We ran r²SCAN+U on trigonal Rb<sub>2</sub>ScTiCl<sub>6</sub> in P-3m1 and found that its highest magnetic moment on any atom is 1.77 μ_B, its J<sub>s</sub> is 0.00 T and its energy of the lowest non-ferromagnetic order relative to the ferromagnetic state is -2 meV per magnetic atom.
We ran LDA linear response, Monte Carlo on YFe4Co8 in I4/mmm (transition: Curie) and found that its Curie point from linear-response theory is 1222 K.
When cubic Mg<sub>3</sub>InB in Pm-3m is calculated with r2SCAN, the mean atomic volume is 20 A^3/atom.
We ran r2SCAN on UTaN3 in Cmcm and found that its net magnetic moment μ is 0.0 Bohr magnetons per atom.
We ran r2SCAN on CaPd2AuSb in P4/nmm and found that its mean atomic volume is 21 A^3/atom.
When Cd5I8Br2 in I-4 is calculated with PBE, the mean atomic volume is 66 A^3/atom.
When TlFeBr3 in Immm is calculated with r2SCAN, the net magnetic moment μ is 0.0 Bohr magnetons per atom.
In experiments on EuBO3 (P-1), the volume is 11.64 Å³/atom (diffraction). We ran the learned potential PET-OMATPES, at its own relaxed structure and not DFT's on monoclinic EuBO<sub>3</sub> in Cm and found that its MLIP-relaxed volume is 11.31 A^3/atom, its ML-potential energy of formation for structures optimised with the same potential is -2.964 eV/atom and its ΔE<sub>MLIP</sub> vs. competing phases (all phases MLIP-relaxed) is 72 meV per atom.